Computed values

Within HSE06, monoclinic radium thorium oxide (Ra2ThO4) (P21/c, No. 14) is found to have a formation energy from the elements of -3.07 eV/atom. Within DD-r2SCANH, orthorhombic NaClO4 (Cmcm, No. 63) is found to have an excess of the smallest direct bandgap over the fundamental bandgap at the DD-r2SCANH level of 0.36 eV. Within r2SCAN, orthorhombic lithium aluminum vanadium oxide (LiAlVO4) (Imma, No. 74) is found to have a net spin moment of 0.00 Bohr magnetons per atom. Within HSE06, BaAuF (P4/nmm) is found to have a calculated energy band gap of 1.64 eV. tetragonal MnGeTe2 (P4/nmm, No. 129) was studied in r2SCAN+rVV10, where its formation energy from the elements equals -0.27 eV/atom. cubic K2LiAlF6 was studied in G0W0@r2SCAN, before the exciton, where its calculated E_g (G0W0, no excitonic correction) equals 13.03 eV. perovskite EuCrO3 was studied in r2SCAN+U, where its crystal density equals 7.47 g/cm³ and its decomposition energy ΔE_d (compound minus competing phases) equals -80 meV/atom. As measured, it has a density of 7.604 g/cm³ (perovskite, from unit-cell volume). Within r2SCAN, tetragonal intermetallic Gd2Cu2In (P4/mbm, No. 127) is found to have an incompressibility of 75 GPa. Within PBE, monoclinic cesium mercury bromide (CsHg2Br5) (P21/m, No. 11) is found to have a crystal density of 4.80 g/cm³. Within r2SCAN, hexagonal magnesium iron copper germanide (MgFe2Cu6Ge4) (P6/mmm, No. 191) (remark: the magnetic order is undecided) is found to have a largest atomic magnetic moment of 3.12 Bohr magnetons, a volume magnetization μ_0M of 0.40 T, a magnitude of the spin polarisation of the Fermi-level density of states of 54 % and an energy of the lowest non-ferromagnetic order relative to the ferromagnetic state of 2.7 meV per magnetic atom. Within r2SCAN+rVV10, monoclinic Al(OH)3 (Cc, No. 9) is found to have an atomic volume of 6.6 Å³ per atom. As measured, Al(OH)3 (P21/c) has a volume of 7.64 Å³/atom (diffraction). Co2PdPt2 (P41212) was studied in r2SCAN, where its atomic volume equals 13.7 Å³ per atom. Within r2SCANh, Cs4BiO3I (R3m) is found to have an atomic volume of 35.7 Å³ per atom. Within r2SCAN, orthorhombic cesium copper zirconium sulfide (CsCuZrS3) (Cmcm, No. 63) is found to have an incompressibility of 44 GPa. Within HSE06, tetragonal potassium zinc hydride (K3ZnH5) (I4/mcm, No. 140) is found to have a formation energy from the elements of -0.25 eV/atom. Within HSEsol, příbramite (CuSbSe2) (Pnma, No. 62) is found to have an atomic volume of 23.3 Å³ per atom.